* Sc2Ag6As4O15N (Cm): r²SCAN computed largest eigenvalue gap in the neighborhood of the Fermi level 0.645 eV, computed highest occupied to lowest unoccupied eigenvalue gap 0.645 eV
* F₆FeY, atomically thin sheet: HSE12 computed largest eigenvalue gap in the neighborhood of the Fermi level 6.082 eV, computed highest occupied to lowest unoccupied eigenvalue gap 6.082 eV, largest atomic spin magnetic moment 4.399 μ_B
* trigonal Bi₄Sb₂SeTe₈ (P3m1), neutral Te vacancy (site 2 of 8), calculated in a cell of 45 atoms: DSH computed largest eigenvalue gap in the neighborhood of the Fermi level 0.605 eV, computed highest occupied to lowest unoccupied eigenvalue gap 0.605 eV
* weissbergite (S₂SbTl): HSE computed largest eigenvalue gap in the neighborhood of the Fermi level 1.620 eV, computed highest occupied to lowest unoccupied eigenvalue gap 1.620 eV; vs experiment: band gap 1.56 eV (300 K, indirect, reflectivity)
* orthorhombic AlAs₃Ga₃N (Pmm2): HSE computed largest eigenvalue gap in the neighborhood of the Fermi level 0.633 eV, computed highest occupied to lowest unoccupied eigenvalue gap 0.633 eV
* triclinic CrGaSe₃ (P1̄): GW (G₀W₀@r2SCAN) computed largest eigenvalue gap in the neighborhood of the Fermi level 1.858 eV, computed highest occupied to lowest unoccupied eigenvalue gap 1.858 eV
* orthorhombic NbO₅V (Pnma), Ta dopant on a vanadium site, on 1 of 4 sublattice sites: DD-RSH-CAM computed largest eigenvalue gap in the neighborhood of the Fermi level 4.498 eV, computed highest occupied to lowest unoccupied eigenvalue gap 4.498 eV
* monoclinic Cd₃MgS₃Te (Cm), neutral Cd vacancy (site 4 of 6), calculated in a cell of 32 atoms: r²SCAN computed largest eigenvalue gap in the neighborhood of the Fermi level 1.403 eV, computed highest occupied to lowest unoccupied eigenvalue gap 1.403 eV
* orthorhombic HfO₂ (Pca2₁): HSE computed largest eigenvalue gap in the neighborhood of the Fermi level 6.085 eV, computed highest occupied to lowest unoccupied eigenvalue gap 6.085 eV; vs experiment: HfO2 (amorphous): band gap 5.7 eV (electron energy loss spectroscopy)
* trigonal CdSSe₅Zn₅ (P3m1), neutral Se vacancy (site 2 of 5), calculated in a cell of 36 atoms: HSE computed largest eigenvalue gap in the neighborhood of the Fermi level 2.390 eV, computed highest occupied to lowest unoccupied eigenvalue gap 2.390 eV
* monoclinic Hg₃Se₄Tl₂ (C2/c), neutral Tl vacancy, calculated in a cell of 36 atoms: r²SCAN computed largest eigenvalue gap in the neighborhood of the Fermi level 1.439 eV, computed highest occupied to lowest unoccupied eigenvalue gap 0.000 eV; vs experiment: undoped Hg3Se4Tl2 (C2/c): optical gap 1.57 eV (at an unstated temperature)
* rhombohedral AgCa₃S₈Y₃ (R3̄m), neutral S vacancy (6-fold site), calculated in a cell of 30 atoms: RS-DDH computed largest eigenvalue gap in the neighborhood of the Fermi level 1.511 eV, computed highest occupied to lowest unoccupied eigenvalue gap 1.511 eV